| Crystal | Symmetry | Case | Method | Remark | Result | experimental value |
|---|---|---|---|---|---|---|
| MgZnCdHgSe4 | I-4 | - | MS-PBEl | - | average electron effective mass 0.10 m0 | - |
| BaCa2MgO | P4/mmm | on the lattice of BaSr2MgO | DFT-r2SCAN | without LO-TO splitting | highest-frequency Γ mode without LO–TO splitting 222 cm^-1 | - |
| trigonal Au2Cu2Mo | P-3m1, trigonal | - | OFR2 | - | volume 14.9 A^3/atom | - |
| monoclinic AcAs4CsKLaLi4 | Cm, monoclinic | - | DFT-PBEsol | - | formation energy -0.89 eV/atom | - |
| BaSiO3 | P212121 | - | DFT-r2SCAN | without LO-TO splitting | highest-frequency Γ mode without LO–TO splitting 1037 cm^-1 | - |
| ScHfRuPt | F-43m | - | DFT-r2SCAN | - | volumetric mass density 12.53 g/cm3; mean nearest-neighbour (NN) spacing 2.818 Å; unit-cell parameter a 6.507 Å; average distance from the Pt site to its 8 nearest neighbors 2.818 Å | - |
| rhombohedral Cd6MgSeTe6 | R3m, rhombohedral | - | DFT (LDA) | - | formation energy -0.47 eV/atom | - |
| Rb4SeTe | R-3m | - | DD-RSH-CAM | - | theoretical smallest valence-to-conduction band gap at the same k-point 3.841 eV | - |
| monoclinic C3Cd2 | C2/m, monoclinic | - | rSCAN | - | theoretical bandgap energy 0.42 eV | - |
| tetragonal Ag2BInS4 | I-4, tetragonal | +1% biaxial strain in the (001) plane | DFT-HSE06 | - | theoretical smallest valence-to-conduction band gap at the same k-point 2.377 eV | - |
| tetragonal Mn3Pb | P4mm, tetragonal | - | DFT (LDA) | - | formation energy 0.61 eV/atom | - |
| tetragonal C2Cr2Sr | I4/mmm, tetragonal | - | N12 | - | near-Fermi-level density of states (DOS, window half-width ≈ 0.2 eV) 0.889 states/eV per atom; max. atomic spin moment m_s 0.000 μ_B | - |
| tetragonal NScY2Zn | P4/mmm, tetragonal | - | optB88-vdW | doubtful: it includes the strain energy of another functional's geometry | formation energy -1.01 eV/atom | - |
| rhombohedral SSe3TeZn5 | R3m, rhombohedral | - | DFT-PBEsol | - | volume 22.8 A^3/atom | - |
| tetragonal LaNi2P2 | I4/mmm, tetragonal | - | SCAN | - | near-Fermi-level density of states (DOS, window half-width ≈ 0.2 eV) 0.395 states/eV per atom | - |
| Sr2CdI6 | P-31m | at 4.5 GPa | DFT (LDA) | - | volume 33.4 A^3/atom | - |
| Y2PdAg | P4/mmm | +1% biaxial strain in the (110) plane | DFT-r2SCAN | - | volume 22.8 A^3/atom | - |
| trigonal Cd3Hg2S8Zn3 | P3m1, trigonal | -1% biaxial strain in the (0001) plane | optB88-vdW | - | theoretical bandgap energy 0.52 eV | - |
| tetragonal In3Nb | I4/mmm, tetragonal | - | DFT-PBEsol | - | lowest zone-center optical phonon frequency (negative if imaginary) 87.08 cm^-1 | - |
| tetragonal BaCu2Te2 | I4/mmm, tetragonal | - | DFT-r2SCAN | - | hole effective mass (harmonic mean over directions) 0.314 m0 | - |
| GaPbIO6 | P312 | - | DFT-PBEsol | - | C13 60.21 GPa; C33 115.9 GPa; C44 41.65 GPa; isotropic Poisson ratio (VRH) 0.309; v_L (polycrystal) 4.938 km s⁻¹; isotropic aggregate V_S 2.595 km s⁻¹ | - |
| tetragonal Al2LaPt5 | I4/mmm, tetragonal | - | DFT-PBEsol | - | lowest zone-center optical phonon frequency (negative if imaginary) 67.86 cm^-1 | - |
| tetragonal AgAuInPd | I-4m2, tetragonal | -1.2% biaxial strain in the (100) plane | HISS | - | theoretical bandgap energy 0.00 eV | - |
| SnSi11 | P-4m2 | - | PET-OMat-S (machine-learned potential) | - | C44 63.16 GPa; isotropic Poisson ratio (VRH) 0.228; empirically predicted hardness H_V 8.091 GPa; v_L (polycrystal) 7.430 km s⁻¹; isotropic aggregate V_S 4.411 km s⁻¹; θ_D from elastic constants 523.1 K | - |
| trigonal lithium hexafluorosilicate | P-31m, trigonal | - | mBEEF | doubtful | hole effective mass (harmonic mean over directions) 6.873 m0 | - |
| orthorhombic tantalum pentoxide | Cmmm, orthorhombic | +1.2% biaxial strain in the (100) plane | vdW-DF-cx | - | volume 14.1 A^3/atom | unstrained Ta2O5 (Pmmm): volume 12.73 Å³/atom (diffraction) |
| ScMnPt2 | I4/mmm | - | DFT-PBEsol | - | v_L (polycrystal) 4.554 km s⁻¹; isotropic aggregate V_S 2.393 km s⁻¹; θ_D from elastic constants 319.2 K | - |
| LaYO2F2 | P4mm | - | DFT-r2SCAN | - | volumetric mass density 5.594 g/cm3; mean nearest-neighbour (NN) spacing 2.369 Å; average bond length from Y to its 8 closest atoms 2.396 Å; average bond length from La to its 8 closest atoms 2.478 Å | - |
| trigonal MgO2Sr | P3121, trigonal | on the lattice of BaMgO2 | DFT-HSE06 | without LO-TO splitting | highest-frequency Γ mode without LO–TO splitting 572 cm^-1 | - |
| Rb2MoO2S2 | C2/c | - | DFT-PBEsol | without LO-TO splitting | highest-frequency Γ mode without LO–TO splitting 871 cm^-1 | - |
| tetragonal Au2MgTa | P4/mmm, tetragonal | - | DFT-r2SCAN | - | volumetric mass density 14.34 g/cm3; mean nearest-neighbour (NN) spacing 2.862 Å; unit-cell parameter a 3.000 Å; c-axis lattice parameter 7.711 Å; average distance from the Au site to its 12 nearest neighbors 2.911 Å | - |
| hexagonal Ag3BMg | P63/mmc, hexagonal | - | DFT-HSE06 | doubtful: it includes the strain energy of another functional's geometry | formation energy 0.30 eV/atom | - |